In2GaAlS6 (space group P-6m2), at 1 GPa by DFT (PBE) => electron effective mass 0.11 m_e
ScGa₂In₃N₆ (space group Cm, No. 8) by HSE06 hybrid DFT => calculated band gap 1.93 eV
bismuth(III) telluride (Bi₂Te₃), freestanding sheet, biaxially strained in plane by -0.5% by DFT (PBEsol) => energy relative to the unstrained cell 0.366 meV/atom, mean in-plane stress, positive in tension -0.351 N/m
Ti₂CoAl₃ (space group P4mm, No. 99), pressure: 2.5 GPa by DFT (PBEsol) => volume 14.1 Å³/atom
Pb₆S₅Se (space group C2/m, No. 12), +3% (001) biaxial strain, out-of-plane dimension fixed by PET-OMat-S (machine-learned potential) => energy relative to the unstrained cell 16.56 meV/atom, mean in-plane stress, positive in tension 2.985 GPa
B19′ NiTi, biaxial ε∥ = -4.5%, (010) plane by MEAM (force field) (remark: doubtful: it relaxed to a cell whose proportions differ from the given one's by over 8%) => volume 13.4 Å³/atom [measured: unstrained NiTi (P21/m): volume 13.68 Å³/atom (diffraction)]
Sc₂GeHfO₇ (space group Cm, No. 8), biaxial ε∥ = +1%, (001) plane by DFT (PBE) => calculated smallest direct gap 4.413 eV
Cd₂Zn₂Se₂TeS (space group P3m1, No. 156) by optB88-vdW => formation energy -0.59 eV/atom
CdSiAs2 (space group Aem2) by PET-OMAD-S (machine-learned potential) (remark: without LO-TO splitting) => highest zone-center phonon 395 cm-1
PdZnAl6 (space group Pmmm) by DFT-LDA => density of states within about 0.2 eV of the Fermi level 0.347 states/eV per atom
Pb₂TiNbO₆ (space group Amm2, No. 38) by MACE-MPA-0 (machine-learned potential) (remark: doubtful: it relaxed to a cell whose proportions differ from the given one's by over 8%) => volume 14.4 Å³/atom
Hf₂Ti₃B₂C₃ (space group Cm, No. 8), biaxial ε∥ = -1%, (010) plane by DFT (PBE) => lattice constant a 10.02 Å, lattice constant b 4.581 Å, lattice constant c 7.109 Å, density 7.999 g/cm³, mean distance to the nearest neighbour 2.188 Å, shortest distance from C to its first shell of neighbours 2.114 Å
cubic hafnium dioxide (space group Fm3̄m, No. 225) by vdW-DF-C09 => formation energy -3.78 eV/atom [measured: HfO2 (monoclinic, P21/c): formation enthalpy -1144.7 kJ/mol, or -3.9547 eV/atom (298 K)]
strontium titanium oxide (SrTiO₃) (space group P6₃/mmc, No. 194), biaxial ε∥ = +1.2%, (0001) plane by DFT (PBE) => hole mass (harmonic mean over directions) 1.454 m_e
η-Fe₅Si₃ by DFT (PBE) => magnetic moment 0.92 μB/atom [measured: saturation moment per atom 0.606 μB (D8_8 (Mn5Si3 type), 0 K)]
Cu₃HgC (space group Pm3̄m, No. 221) by optB88-vdW (remark: doubtful: it includes the strain energy of another functional's geometry) => formation energy 0.33 eV/atom